Compound  Symmetry  System  Method  Remark  Result  experiment
Rh  Fm-3m  (11 9 -1) face, non-reconstructed, misoriented from the (110) plane  DFT-PBEsol  not checked against measurements  electron work function 4.70 eV  -
Ag(111) under 1.5% biaxial tensile strain  -  -  DFT-PBEsol  -  electron work function 4.55 eV  -
Ir  Fm-3m  (110)-oriented surface, 16.3 Å thick slab, relaxed (1×1) surface, cleaved between atomic layers 1.36 Å apart  DFT-r2SCAN  r2SCAN probably overstates the clean faces' magnetism  electron work function 4.96 eV  Ir (phase not stated): work function = 5.42 eV ((110) face, recommended literature value)
Ni  Fm-3m  (7 -1 1) face, non-reconstructed, misoriented from the (100) plane  LDA on rescaled PBEsol geometries  not checked against measurements  electron work function 5.21 eV  -
Ge  Fd-3m  cleavage through a sheet of Sn on Ge sites in the (111) plane, 1.79 Sn per nm² or 1 per 4 primitive cells of the plane, neutral cell, cut between atomic planes 2.46 Å apart, with Sn on the relaxed surface after cleaving  DFT-r2SCAN  -  electron work function (of the face with Sn) 4.71 eV  -
CoSi2  Fm-3m  cleavage through a sheet of P on Si sites in the (111) plane, fluorite-type structure, 2.05 P per nm² or 1 per 4 primitive cells of the plane, neutral cell, cut between atomic planes 1.53 Å apart, with Si outermost on both sides, with P on the relaxed surface after cleaving  DFT-r2SCAN  -  electron work function (of the face with P) 5.22 eV  -
WSi2  -  (5 4 -3) surface, C11b structure, unreconstructed, vicinal to (110)  DFT-PBEsol  not checked against measurements  electron work function 4.37 eV  -
BP  F-43m  (111)-oriented surface, slab thickness 18.3 Å, surface cell 1×1, ions relaxed, plane spacing d = 1.96 Å at the cut, as-cut terminations B and P  DFT-r2SCAN  may depend on the slab's thickness  electron work function (on the side cut with B outermost) 4.52 eV; electron work function (on the side cut with P outermost) 5.51 eV  -
TiN  Fm-3m  (113)-oriented surface, Ti-terminated (111) terraces with unreconstructed steps, PBEsol-preferred edge termination at μ halfway between the pure-element limits, least-coordinated atom N with 3 neighbours, N-rich by 1.3 atoms per period relative to bulk plus terraces  RPBE on rescaled PBEsol geometries  not checked against measurements  electron work function 4.34 eV  TiN (Fm-3m): work function = 3.74 eV
SiC  P63mc  (10-10)-oriented surface, 6H polytype, 16.0 Å slab, relaxed in the 1×1 cell, a cut that shares one atomic plane's atoms between the two sides, with Si and C outermost on both sides  DFT-r2SCAN  may depend on the slab's thickness  electron work function 4.94 eV  SiC (6H, P63mc): work function = 4.7 eV (300 K, n-type)
Co  Fm-3m  (331)-oriented surface, non-reconstructed, misoriented from the (111) plane  r2SCAN+rVV10 on rescaled PBEsol geometries  not checked against measurements  electron work function 4.64 eV  Co (fcc, Fm-3m): work function = 5 eV
NiSi2  -  (597)-oriented surface, fluorite structure, unreconstructed, vicinal to (111), terraces terminated by a complete Si-Ni-Si trilayer, second most stable edge termination in PBEsol at mid-range chemical potentials, lowest-coordinated atom 5-fold Si, Si excess of 1 per period relative to bulk plus terraces  DFT-PBEsol  not checked against measurements  electron work function 4.68 eV  -
Ti5Si3  P63/mcm  (0001)-oriented surface, Mn5Si3-type structure, 15.3 Å slab, relaxed in the 1×1 cell, cut between atomic planes 1.28 Å apart, with Ti outermost on one side and Ti and Si on the other  DFT-r2SCAN  r2SCAN probably overstates the clean faces' magnetism  electron work function (on the side cut with Ti outermost) 3.06 eV; electron work function (on the side cut with Ti and Si outermost) 4.34 eV  -
Pt  Fm-3m  (331) surface, unreconstructed, vicinal to (111)  LDA on rescaled PBEsol geometries  not checked against measurements  electron work function 5.77 eV  work function = 5.12 eV ((331) face)